First-principles data

We ran PBEsol+SOC on TaRhAuMn (I-4m2) and found that its net magnetic moment is 0.00 μB/atom.
When ScInS2 (R3m) is calculated with DFT-PBEsol, the lowest optical phonon at the zone centre (negative if imaginary) is 47.78 cm⁻¹.
We ran DFT-r2SCAN on NaBeAs (P-6m2) and found that its formation energy is -0.51 eV/atom.
When Mg3Y2Mn (P4/mmm) is calculated with DFT-r2SCAN (remark: doubtful: it relaxed to a cell whose proportions differ from the given one's by over 8%), the density of states within about 0.2 eV of the Fermi level is 0.755 states/eV per atom, the spin polarisation near the Fermi level is -34.70 %, the shear modulus (Hill average) is 24.86 GPa, the Young's modulus (Hill average) is 62.91 GPa, the elastic constant C11 is 58.45 GPa and the elastic constant C12 is 31.51 GPa.
When rhombohedral KNbO3 (biaxially strained by +0.8% in the (11-20) plane) is calculated with PET-OMat-S+D3(BJ) (machine-learned potential), the energy relative to the unstrained cell is 1.159 meV/atom and the mean in-plane stress, positive in tension is 1.703 GPa.
When Th4N4Cl3F (Cm) is calculated with DFT-PBEsol, the hole mass (harmonic mean over directions) is 1.084 m_e, the shear modulus (Hill average) is 14.48 GPa, the Young's modulus (Hill average) is 36.67 GPa, the highest zone-centre vibration of the computed cell is 607.5 cm⁻¹, the Poisson's ratio (Hill average) is 0.266 and the longitudinal speed of sound in a polycrystal is 2.557 km/s.
When Na2WO4 (I-42m) is calculated with DFT-PBEsol, the lowest optical phonon at the zone centre (negative if imaginary) is 114.2 cm⁻¹, the mean electronic relative permittivity is 2.279, the long-wavelength refractive index (mean over directions) is 1.510 and the birefringence (extraordinary less ordinary index) is 0.026. As measured, Na2WO4 (Fd-3m) has a refractive index of 1.679 (powder, at 589 nm, grain immersion).
When Ba2Mg2As2O (P6_3/mmc) is calculated with DFT-PBEsol, the volume is 24.3 Å³/atom.
We ran DFT-PBEsol on GeS2 (Pnnm) (remark: without LO-TO splitting) and found that its highest zone-center phonon frequency is 397 cm-1.
When Ca2Ag3Ga (Cm) is calculated with r2SCAN+SOC, the calculated band gap is 0.00 eV.
We ran DFT-HSE06 on Ca4OS3 (Pmn2_1) ([100], [010] shear strain component = +1.2%) and found that its calculated smallest direct gap is 3.896 eV, its energy relative to the unstrained cell is 0.050 meV/atom and its shear stress is 0.053 GPa.
We ran WC on Li3Sb (Pm-3n) and found that its calculated band gap is 0.48 eV. In the lab, Li3Sb (hexagonal, P63/mmc) shows a band gap of 1.0 eV (n-type photocathode).
When MgHgZn2Te4 (P-4m2) is calculated with DFT-PBEsol (remark: doubtful), the static dielectric constant is 12.9.
We ran DFT-r2SCAN on zinc-blende GaSb (F-43m) (+3% biaxial strain in the (110) plane, other dimensions held) and found that its mean distance to the nearest neighbour is 2.695 Å, its shortest distance from Ga to its first shell of neighbours is 2.695 Å and its longest distance from Ga to its first shell of neighbours is 2.722 Å.
When TiRuFeGe (F-43m) (uniaxially strained by -1.5% along [001]) is calculated with DFT-HSE06, the density is 9.080 g/cm³, the mean distance to the nearest neighbour is 2.545 Å, the shortest distance from Ge to its first shell of neighbours is 2.545 Å, the longest distance from Ge to its first shell of neighbours is 2.545 Å and the mean transverse strain is 0.389 %.
We ran WC+SOC on Ga2BP3 (P3m1) and found that its mean electron effective mass is 0.38 m_e.